Within DFT-PBE, rutile RuO2 is found to have a volume per atom of 11 Å^3/atom. Experimentally, it has a volume of 10.46 Å³/atom (diffraction). Li2BrCl [#123] was studied in DFT-PBEsol, where its volume per atom equals 18 Å^3/atom. CdAg [#123] was studied in PET-OMat-S (machine-learned potential), where its volume per atom equals 19 Å^3/atom. As measured, CdAg (Pm-3m) has a volume of 18.46 Å³/atom (diffraction). Within r2SCAN+D3(BJ), Sc4InN5 [C2/m] is found to have a volume per atom of 11 Å^3/atom. Within PET-MAD-S 1.6 (machine-learned potential), Pb2SSe [#156] is found to have a volume per atom of 29 Å^3/atom. W4Mo [#166] was studied in EAM (force field), where its volume per atom equals 16 Å^3/atom. Within SevenNet-0 (machine-learned potential), InGaAl2SiO8 [#8] is found to have a volume per atom of 11 Å^3/atom. SnPtS2Se2 [#6] was studied in PBE+D3(BJ), where its volume per atom equals 21 Å^3/atom. Within EAM (force field), Au6Ag [#12] is found to have a volume per atom of 17 Å^3/atom. ZrSn3S8 [#10] was studied in PBE+D3(BJ), where its volume per atom equals 22 Å^3/atom. Within DFT-PBEsol, IrSbTe [#29] is found to have a volume per atom of 22 Å^3/atom. Within SevenNet-l3i5 (machine-learned potential), Pt4Au [C2/m] is found to have a volume per atom of 16 Å^3/atom.